When Al3Te4 in Fd-3m is calculated with PBE+D3, the average volume per atom is 28.1 Å³/atom. When NaLiW2O4 in C2/m (+1.5% uniaxial strain along [010]) is calculated with PET-OMat-S (machine-learned potential), the average volume per atom is 11.0 Å³/atom. We ran DFT (PBEsol) on Sr2CuO3 in Immm (-0.75% uniaxial strain along [010]) and found that its average volume per atom is 14.2 Å³/atom. In experiments on unstrained Sr2CuO3 (Immm), the volume is 14.54 Å³/atom (diffraction). When CuPt-ordered Ga2PAs (+2.25% biaxial strain in the (0001) plane) is calculated with DFT (PBE), the average volume per atom is 23.1 Å³/atom. When Zr6Al2CO in C2/m (-1.2% biaxial strain in the (001) plane) is calculated with SevenNet-0 (machine-learned potential), the average volume per atom is 17.5 Å³/atom. We ran WC on cubic Mn3Ga in Fm-3m (no spin) and found that its average volume per atom is 11.2 Å³/atom. When cubic perovskite SrZrO3 is calculated with r2SCAN meta-GGA, the average volume per atom is 14.3 Å³/atom. As measured, SrZrO3 (Pnma) has a volume of 13.79 Å³/atom (diffraction). We ran rev-vdW-DF2 on PbHgSSe in R3m (at 2 GPa) and found that its average volume per atom is 30.6 Å³/atom. When Cu in Fm-3m is calculated with PET-MAD-S 1.6 (machine-learned potential), the average volume per atom is 11.5 Å³/atom. Experimentally, it has a volume of 11.58 Å³/atom (diffraction). We ran DFT (PBEsol) on CsAgF3 in I4/mcm and found that its average volume per atom is 17.2 Å³/atom. When CsAgF3 (I4/mcm) is measured, the volume is 17.94 Å³/atom (diffraction). We ran DFT (PBE) on AuCu3Sn4 in P2/m and found that its average volume per atom is 20.5 Å³/atom. When ZnTe in P6_3mc is calculated with PET-MAD-S 1.6+D3(BJ) (machine-learned potential), the average volume per atom is 28.0 Å³/atom. Measurements on ZnTe (F-43m) find a volume of 28.22 Å³/atom (diffraction). We ran DFT (PBE) on rhombohedral KAsF6 in R-3 and found that its average volume per atom is 15.5 Å³/atom. In experiments on KAsF6 (R-3), the volume is 14.17 Å³/atom (291 K, diffraction). When TiO2 in I4/m is calculated with DFT (PBEsol), the average volume per atom is 11.8 Å³/atom. Experiment gives TiO2 (P42/mnm) a volume of 10.39 Å³/atom (diffraction). When TiWC in P3m1 (-1% biaxial strain in the (10-10) plane) is calculated with SevenNet-0 (machine-learned potential), the average volume per atom is 12.8 Å³/atom. We ran DFT (PBEsol) on RuNbO4 in Cmmm (-2.4% uniaxial strain along [010]) and found that its average volume per atom is 10.9 Å³/atom. We ran DFT (PBE) on WGeSi in I4mm (-3% biaxial strain in the (001) plane) and found that its average volume per atom is 13.9 Å³/atom. We ran MACE-MPA-0 (machine-learned potential) on CoNi4Si10 in I4/mmm (+1% biaxial strain in the (001) plane) and found that its average volume per atom is 13.4 Å³/atom. When In3PAs2 in Imm2 is calculated with DFT-LDA, the average volume per atom is 26.7 Å³/atom. We ran MACE-MPA-0 (machine-learned potential) on spinel Lu2CdS4 (-0.8% biaxial strain in the (001) plane) and found that its average volume per atom is 24.5 Å³/atom. When unstrained Lu2CdS4 (Fd-3m) is measured, the volume is 23.41 Å³/atom (diffraction). We ran PBE+D3(BJ) on Mo3ReS4Se4 in P3m1 (-1.5% biaxial strain in the (0001) plane) and found that its average volume per atom is 18.0 Å³/atom. When delta-WN (+0.8% biaxial strain in the (0001) plane) is calculated with DFT (PBEsol), the average volume per atom is 10.2 Å³/atom. Experimentally, unstrained WN (P-6m2) has a volume of 10.23 Å³/atom (diffraction). We ran PET-MAD-S 1.6 (machine-learned potential) on HgZnSe2 in P3m1 and found that its average volume per atom is 26.1 Å³/atom. When InGaPAs in P-4m2 is calculated with DFT (PBE), the average volume per atom is 25.0 Å³/atom. When Ag9InSnBi in P3m1 is calculated with PET-OMAD-S (machine-learned potential), the average volume per atom is 18.5 Å³/atom. When AuAg2CuIn12 in Pmm2 (-0.8% biaxial strain in the (100) plane) is calculated with PET-OMat-S (machine-learned potential), the average volume per atom is 25.4 Å³/atom. We ran DFT (PBE) on CaTiO3 in P4mm and found that its average volume per atom is 12.7 Å³/atom. As measured, CaTiO3 (Pnma) has a volume of 11.18 Å³/atom (298 K, diffraction). We ran rigid-ion Morse (force field) on tetragonal BaTiO3 (-1.5% biaxial strain in the (001) plane) (remark: doubtful) and found that its average volume per atom is 12.7 Å³/atom. Experimentally, unstrained BaTiO3 (P4mm) has a volume of 12.86 Å³/atom (diffraction). When GeSi6C in Pm is calculated with PET-OMat-S (machine-learned potential), the average volume per atom is 17.9 Å³/atom. When In2AlP3 in P3m1 (-1.6% uniaxial strain along [0001]) is calculated with GFN1-xTB (tight binding), the average volume per atom is 24.4 Å³/atom. We ran PET-OMat-S (machine-learned potential) on Li2AuSn in F-43m (at 3 GPa) and found that its average volume per atom is 16.7 Å³/atom. In the lab, Li2AuSn (F-43m) at ambient pressure shows a volume of 16.68 Å³/atom (diffraction). We ran rev-vdW-DF2 on Sn2Ge2Se3Te in Pm (-0.8% uniaxial strain along [010]) and found that its average volume per atom is 26.8 Å³/atom.